The (110) surface of Fe3AlSi2 [P4/mmm] (no spin) was studied in DFT-r2SCAN, where its surface energy equals 2.5 J/m².
AgGaTeSe(102) surface [I212121, No. 24] was studied in DFT-r2SCAN, where its surface energy equals 0.3 J/m².
As measured, K2Cr4O13 (Pc) has a volume of 16.19 Å³/atom (diffraction). K2Cr4O13 [Pc, No. 7] was studied in r²SCAN+U, where its volume equals 16 Å³ per atom.
TlNi2SbO6 [R3, No. 146] was studied in r²SCAN+U, where its bulk modulus equals 168 GPa.
BaSb2O(BO3)2 [Pnma, No. 62] was studied in DFT-r2SCAN, where its volume equals 16 Å³ per atom.
In experiments on CaSc2O4 (Pnma), the density is 3.89 g/cm³. Within r²SCAN0, CaSc2O4 [Pnma, No. 62] is found to have a calculated least direct gap of 6.39 eV, a density of 3.96 g/cm³ and an energy above competing phases of -17 meV/atom.
zinc-blende GaBi was studied in r²SCAN+rVV10, with independent particles, where its film's extinction coefficient k at 365 nm equals 2.92 and its film's refractive index n at 365 nm equals 3.95.
Within TASK, CaHo2ZrN4 [I-4m2] (remark: 4f levels left out) is found to have a calculated excess of the least direct gap over the band gap in TASK of 0.00 eV.